Calculated properties

When NaBaSrO6Cl in F-43m, no. 216 is calculated with PBE0@PBE, the calculated gap between filled and empty levels is 3.740 eV.

We ran PBE on Al2Cu(10-10) in P-3m1, no. 164 (9.8 Å film) and found that its work function is 4.15 eV.

When a neutral vacancy on the W sublattice (VW) (site 2 of 4) in ordered WS1.25Se0.75 in Pm, no. 6 (24-atom cell, from the pure elements) is calculated with PBE (remark: doubtful: it includes the strain energy of another functional's geometry), the defect formation energy is 4.49 eV.

We ran PBEsol on ordered MnS0.5Se0.5(11-20) in P3m1, no. 156 (8.0 Å film) (remark: not the ground state; doubtful) and found that its density of states within about 0.2 eV of the Fermi level is 0.325 states/eV per atom and its spin polarisation near the Fermi level is -20.85 %.

We ran HSE06 on CuInTe2(110) in I-42d, no. 122 (4.4 Å film) and found that its calculated band gap is 1.72 eV. In the lab, bulk CuInTe2 (I-42d) shows a band gap of 0.95 eV.

When a 2D form of GeSb2SeTe3 in R3m, no. 160 (1 layer) is calculated with LDA, the ionization potential is 5.31 eV.

When Ge-I(111) (13.3 Å film, hydrogen-capped) is calculated with PBE, the surface energy relative to the bulk and H2 molecules is 0.295 J/m².

We ran PBE on YScInN3 in P3m1 (remark: without LO-TO splitting) and found that its top optical phonon is 573 cm⁻¹.

When the (100) surface of InGaTe5 in I-4 (4.0 Å film) is calculated with RPBE, the electron affinity is 4.72 eV.

We ran PBEsol on hcp Zn(0001) in P6_3/mmc, no. 194 (9.9 Å film) (remark: doubtful) and found that its density of states within about 0.2 eV of the Fermi level is 0.178 states/eV per atom.

We ran PBE on Y substituting for Sc (site 1 of 2) in Sc2CaSnO6 in R3 (1 in 8) and found that its lattice constant a is 5.534 Å, its lattice constant c is 14.72 Å, its mean distance from the doped site to its 6 nearest neighbours is 2.264 Å and its change in volume per atom is 1.556 %.

We ran PBE on a 2D form of HfSe3 and found that its energy of formation is -1.05 eV per atom.

We ran PBEsol on a Fe-for-Ni substitution (FeNi) in SrNiO2 in Cmcm, no. 63 (12.5% Fe) and found that its lattice constant a is 3.659 Å, its lattice constant b is 16.05 Å, its lattice constant c is 3.721 Å, its mean distance from the doped site to its 4 nearest neighbours is 1.843 Å and its change in volume per atom is 0.450 %.

When a neutral S-on-W antisite defect (SW) in a sheet of WS2 (36-atom cell) is calculated with HSE06, the calculated widest gap near the Fermi level is 0.902 eV and the calculated gap between filled and empty levels is 0.902 eV.

We ran PBEsol on TaSiC2 in P3m1, no. 156 and found that its density of states within about 0.4 eV of the Fermi level is 0.240 states/eV per atom.

We ran PBEsol on HfWO4(010) in Cmmm, no. 65 (10.4 Å film) and found that its work function is 3.42 eV.

We ran PBE on Cs8BaPbBr12 in R-3, no. 148 and found that its volume is 46.7 Å³ per atom.

When InAlPAs(010) in Pm, no. 6 (10.2 Å film) is calculated with PBE0@PBE, the calculated band gap is 2.11 eV.

When Mg3Zn2CdO6(10-10) in P31m, no. 157 (14.9 Å film) is calculated with PBE+D3 (remark: doubtful: it includes the strain energy of another functional's geometry), the surface energy is 1.45 J/m².

We ran HSE03 on KTaO3 in P4/mmm, no. 123 (under -1% of biaxial strain in the (001) plane) and found that its calculated widest gap near the Fermi level is 3.192 eV and its calculated gap between filled and empty levels is 3.192 eV. When unstrained KTaO3 (perovskite, Pm-3m) is measured, the band gap is 3.5 eV.

When ordered GeS0.5Te0.5(010) in Cm, no. 8 (4.0 Å film) is calculated with PBEsol, the ionization potential is 5.02 eV.

When Sc3In2GaN6(010) in C2/m, no. 12 (4.8 Å film) is calculated with PBEsol, the mean distance to the nearest neighbour is 2.132 Å, the distance between the film's outermost nuclei is 3.201 Å and the shortest distance between two atoms is 2.070 Å.

When a 2D form of ZrSnS4 in P2/m, no. 10 (1 layer) is calculated with r2SCAN, the electron affinity is 6.28 eV.

We ran PBE on θ-Al2O3(001) in C2/m, no. 12 (11.0 Å film) and found that its calculated band gap is 2.70 eV. Experimentally, bulk Al2O3 (θ, C2/m) has a band gap of 7.4 eV.